Simulation summary

We ran PBEsol on trigonal Hf6In2N in P-3m1, trigonal and found that its lowest optical phonon frequency at Γ (imaginary shown as negative) is 55.19 cm^-1.
We ran r2SCAN+rVV10 on a tellurium-for-tantalum substitution (site 2 of 2) in 6R-S2Ta (1 in every 8 substituted) and found that its average DOS within approximately ±0.4 eV of the Fermi level is 0.408 states/eV per atom.
We ran HISS on a monoclinic AgS2Y(100) slab in C2, monoclinic (13.3 Å thick) and found that its calculated band gap Eg is 3.0 eV.
When Na2LaYS4 in P2/m is calculated with PBEsol, the formation energy from the elements is -1.9 eV/atom.
When an indium-for-zinc substitution in tetragonal ordered Hg0.5Zn0.5Se0.25Te0.75 in P-4m2, tetragonal (1 in every 8 substituted) is calculated with r2SCAN+D3(BJ)-ATM, the calculated occupied-unoccupied gap is 0.000 eV.
We ran WC on AlB2-type WB2 in P6/mmm and found that its V/N is 9 Å³ per atom. Experimentally, it has a volume of 8.03 Å³/atom (diffraction).
We ran PBEsol on a slab cut parallel to the (100) plane of Ag2Sn (approximately 7 Å thick, with Bi on the outermost Sn sites) and found that its work function φ is 4.3 eV.
When a neutral nitrogen monovacancy in tetragonal CrMo2NPt in P4/mmm, tetragonal (30-atom host supercell, chemical potentials taken from the elemental phases) is calculated with PET-OMat-S (machine-learned potential), the formation enthalpy is 1.2 eV.
When a tetragonal CoIrTi6(100) slab in I4/mmm, tetragonal (4.3 Å thick) is calculated with PET-OMat-S (machine-learned potential), the surface energy σ is 1.6 J/m2.
When UHg2 in P6/mmm is calculated with r²SCAN, the V/N is 23 Å³ per atom. Experimentally, it has a volume of 23.00 Å³/atom (diffraction).
When neutral tellurium on the titanium site in rhombohedral Te8Ti3V in R-3m, rhombohedral (24-atom supercell) is calculated with r2SCAN+D3(BJ), the average DOS within approximately ±0.4 eV of the Fermi level is 0.469 states/eV per atom, the spin polarization near EF is 33.91 %, the total spin moment per cell is 3.418 μ_B and the maximum local spin moment is 1.895 μ_B.
When a neutral calcium monovacancy in trigonal BrCa2H3 in P-3m1, trigonal (54-atom supercell) is calculated with HSE06, the average nearest-neighbor outward relaxation at the defect site is 0.328 Å.
We ran PET-OMat-S (machine-learned potential) on monoclinic Ag3Br2Cl3 in Cm, monoclinic and found that its transverse acoustic velocity vT in polycrystalline form is 1.194 km s⁻¹ and its θD from the mean sound velocity is 129.9 K.
We ran r²SCAN on a tetragonal Mg2ScZn(110) slab in P4mm, tetragonal (13.3 Å thick) and found that its calculated band gap Eg is 0.0 eV.
When monoclinic ordered Sn0.25Ge0.75Se2 in C2, monoclinic is calculated with rVV10 (remark: doubtful: it includes the strain energy of another functional's geometry), the formation energy from the elements is -0.2 eV/atom.
When As substituting for Si in MnP-type PdSi in Pnma (1 in 16) is calculated with r2SCAN+rVV10, the average DOS within approximately ±0.4 eV of the Fermi level is 0.279 states/eV per atom.
We ran r²SCAN on neutral molybdenum on the silver site in tetragonal AgMo7 in P4/mmm, tetragonal (32-atom supercell) and found that its largest displacement of a host atom is 0.079 Å.
We ran r²SCAN on monoclinic Ag3AuSn in Cm, monoclinic and found that its incompressibility is 83 GPa.
We ran r²SCAN on tetragonal Ni5Pt in P4/mmm, tetragonal and found that its a-axis lattice constant is 2.587 Å, its c is 10.30 Å, its D_calc is 11.78 g/cc, its mean NN distance is 2.473 Å and its smallest interatomic separation is 2.449 Å.
We ran HSE12 on a cadmium-for-copper substitution in CsCl-type CuPd (1 in every 16 substituted) (remark: doubtful) and found that its average DOS within approximately ±0.4 eV of the Fermi level is 0.181 states/eV per atom.
When Au substituting for Zn in ilmenite-type ZnTiO3 in R-3 (1 in 8) is calculated with r²SCAN, the a-axis lattice constant is 5.100 Å, the c is 14.07 Å, the average of the 6 shortest interatomic distances from the doping site is 2.264 Å and the relative change in mean atomic volume is 2.613 %.
When an orthorhombic ordered Sc0.75Al0.25N(001) slab in Pmmn, orthorhombic (12.3 Å thick) is calculated with HSE03, the electron affinity is 2.3 eV.
We ran HSE03 on a slab cut parallel to the (110) plane of NiPt2Y3 (thickness ≈ 12 Å, indexed as {110} in the underlying cubic cell, Ir substituted for the outermost Pt) and found that its average DOS within approximately ±0.2 eV of the Fermi level is 0.585 states/eV per atom.
When neutral gallium on the manganese site in cubic GaMn4Ta in F-43m, cubic (24-atom host supercell, chemical potentials taken from the elemental phases) is calculated with LDA (remark: doubtful: it includes the strain energy of another functional's geometry), the formation enthalpy is -0.1 eV.